Formula & Symmetry & Case & Method & Calculated band gap [eV] & measured \\
\hline
InGaAlN$_3$ & P6$_3$mc & - & HSE06 & 2.10 & - \\
Cs$_2$CdPbBr$_6$ & Fm$\bar{3}$m & -2% biaxial strain in the (001) plane & GGA-PBEsol & 1.56 & - \\
Sn2ZrGeS4Se4 & C2 & on the lattice of Sn2TiGeS4Se4 & PBEsol0 & 2.93 & - \\
LiScS2 & P3m1 & on the lattice of LiGaS2 & GGA-PBEsol & 1.61 & - \\
Ru4HfTaSi4 & P4/mmm & - & BLYP & 0.00 & - \\
Zn4SSe3 & R3m & - & HSEsol & 2.41 & - \\
InScAl2Se6 & Cm & - & r²SCAN & 1.32 & - \\
dimagnesium silicate (Mg$_2$SiO$_4$) & Fd$\bar{3}$m & - & PBEsol+D3(BJ) & 5.12 & Mg2SiO4 (forsterite, olivine, Pnma): band gap 8.8 eV (approximate) \\
VCoP2S6 & C2 & - & r2SCAN+rVV10 & 0.00 & - \\
La$_2$S$_2$Te & P$\bar{3}$m1 & on the lattice of Nd2S2Te & GGA-PBE & 1.86 & - \\
HfZnO$_3$ & R32 & +0.75% uniaxial strain along [0001] & PBE+U & 3.78 & - \\
TaWS2Se2 & P3m1 & +2.4% biaxial strain in the (0001) plane & PBE+D3(BJ) & 0.00 & - \\
Sn$_3$Se$_4$S$_2$ & - & nanosheet, +2% uniaxial strain in its plane, at right angles to a shortest lattice vector, other dimensions held & GGA-PBE & 0.93 & - \\
double perovskite strontium magnesium tungstate & I4/m & +0.8% uniaxial strain along [001] & GGA-PBE & 3.10 & unstrained Sr2MgWO6 (I4/m): optical gap 3.6 eV (onset of absorption, approximate) \\
ordered InSe$_{0.5}$S$_{0.5}$ & - & nanosheet, +2% biaxial strain in its plane & HSE03 & 1.83 & - \\
CrFeTe2 & P-3m1 & - & r²SCAN & 0.00 & - \\
ordered Mg$_{0.5}$Zn$_{0.5}$O & R3m & +3% biaxial strain in the (0001) plane & GGA-PBE & 1.54 & Mg0.5Zn0.5O (alloy): band gap 4.5 eV (film, metastable solid solution) \\
rubidium aluminate (RbAlO$_2$) & Fd$\bar{3}$m & on the lattice of CsAlO2 & HSE06@PBE & 4.96 & - \\
Au$_3$Ag$_2$In$_2$Sn$_3$ & Pm & at 6 GPa & WC & 0.00 & - \\
CuPt-ordered Ga$_{0.5}$Al$_{0.5}$As & - & +3% uniaxial strain along [1-100] & HSE06@PBE & 1.05 & - \\
SnZrF6 & - & sheet & GGA-PBE & 4.92 & - \\
ordered In$_{0.75}$Ga$_{0.25}$P & P$\bar{4}$3m & -1% uniaxial strain along [110] & PBE+D3 & 0.56 & In0.75Ga0.25P (P63mc): band gap 1.6 eV (nanostructure, 10 K, photoluminescence assigned to band-to-band emission) \\
Sn3SiGe4 & P3m1 & +0.5% biaxial strain in the (0001) plane & GGA-PBE & 0.00 & - \\
RuCoNi2 & F-43m & - & GGA-PBE & 0.00 & - \\
ordered Mg$_{0.5}$Zn$_{0.5}$HfO$_3$ & R3 & - & GW (G0W0 from PBE) & 5.62 & - \\
Bi$_2$Al$_4$O$_9$ & Pbam & +1% uniaxial strain along [010] & GGA-PBE & 2.84 & - \\
zinc silicon nitride (ZnSiN$_2$) & R3m & - & HSE06@PBE & 2.20 & - \\
Fe$_6$PtCo & P4/mmm & +3% biaxial strain in the (110) plane & MS2 & 0.00 & - \\
NaLiAu2Ge2 & Imm2 & - & GGA-PBEsol & 0.00 & - \\
Sc$_2$InN$_3$ & P$\bar{3}$m1 & - & HSEsol & 1.79 & - \\
ordered Cd$_{0.5}$Mg$_{0.5}$S & R3m & +1.5% biaxial strain in the (0001) plane & GGA-PBE & 1.80 & - \\
lanthanum aluminium oxide (LaAlO$_3$) & Imma & - & HSE06@PBE & 5.48 & LaAlO3 (R-3c): band gap 5.6 eV (single crystal, optical measurement) \\